Calculated properties

1. Sn7Se5Te2 in R-3m, rhombohedral: r²SCAN ΔHf -0.36 eV per atom
2. SrAgBi in P63mc: r²SCAN ΔHf -0.72 eV per atom
3. Zn2SSe in P-4m2: r2SCAN-L ΔHf -0.86 eV per atom
4. alpha-ZrSi: HSE (remark: doubtful: it includes the strain energy of another functional's geometry) ΔHf -1.03 eV per atom; vs experimental value: formation enthalpy = -37 kcal/mol (FeB type, 298 K)
5. K2SrZn2S4 in C2/m, monoclinic: GGA-PBEsol ΔHf -1.27 eV per atom
6. ordered Sn0.6Ge0.2Si0.2 in R3m, rhombohedral: GGA-PBEsol ΔHf 0.09 eV per atom
7. LaYSe4 in C2/m, monoclinic: MS1 ΔHf -1.74 eV per atom
8. In2Au4AsBi in I4/mmm, tetragonal: HSE (remark: doubtful: it relaxed to a cell whose proportions differ from the given one's by over 8%) ΔHf 0.01 eV per atom
9. PtCu in Pmma, orthorhombic: r²SCAN ΔHf -0.13 eV per atom
10. RbKPdBr2Cl2 in P2/m, monoclinic: r²SCAN ΔHf -1.54 eV per atom
11. TaW2 in Cmme: LAK ΔHf -0.02 eV per atom
12. Na2TlCl3 in Immm, orthorhombic: HSE ΔHf -1.61 eV per atom
13. CdPb3Se3Te in R3m, rhombohedral: SevenNet-l3i5 (machine-learned potential) ΔHf -0.44 eV per atom
14. Cd5S3Te2 in I-4m2: GGA-PBEsol ΔHf -0.51 eV per atom
15. ZnHfS2O in Cc: MACE-MPA-0 (machine-learned potential) ΔHf -1.65 eV per atom
16. MoV2C2 in R-3m, rhombohedral: RPA@r2SCAN ΔHf -0.29 eV per atom
17. ZrNiCuAl in F-43m: rev-vdW-DF2 ΔHf -0.52 eV per atom
18. Cd2GeSe4 in I-4, tetragonal: HSE ΔHf -0.57 eV per atom
19. LaAg2GaS4 in I-4, tetragonal: r2SCAN+D3(BJ)-ATM ΔHf -1.05 eV per atom
20. AlB2-type NbB2: SCAN ΔHf -0.68 eV per atom; vs experimental value: formation enthalpy = -180 kJ/mol (give or take 0.016, one of five measurements, from −0.60 to −0.85 eV, at 298 K)
21. RbIO3 in Pmn21: DFT-LDA (remark: doubtful: it includes the strain energy of another functional's geometry) ΔHf -1.14 eV per atom
22. ordered TiAgIn0.5Ga0.5 in P-6m2, hexagonal: r²SCAN ΔHf -0.09 eV per atom
23. AgInSiSe4 in I-4, tetragonal: r2SCAN+D3(BJ) ΔHf -0.52 eV per atom
24. VW3CN3 in Amm2, orthorhombic: MACE-MPA-0 (machine-learned potential) ΔHf -0.35 eV per atom
25. Cu2GaBS4 in I-4, tetragonal: GGA-PBEsol ΔHf -0.51 eV per atom
26. VRu2 in Immm: MACE-MPA-0 (machine-learned potential) ΔHf -0.04 eV per atom
27. SrPb2Bi in P4/mmm, tetragonal: HSE ΔHf -0.43 eV per atom
28. CsKLi2ZrSe4 in P2: WC (remark: doubtful: it includes the strain energy of another functional's geometry) ΔHf -1.29 eV per atom
29. SrSiNb2O8 in C2/m: SevenNet-0 (machine-learned potential) ΔHf -2.66 eV per atom
30. CaCd2Al2Se6 in P1, triclinic: MS1 (remark: doubtful: it includes the strain energy of another functional's geometry) ΔHf -0.96 eV per atom
31. Hf2Zr2CN3 in Pmm2, orthorhombic: r²SCAN ΔHf -1.76 eV per atom
32. ordered Zr0.75Hf0.25N in Pmm2, orthorhombic: r2SCAN+D3(BJ)-ATM ΔHf -1.95 eV per atom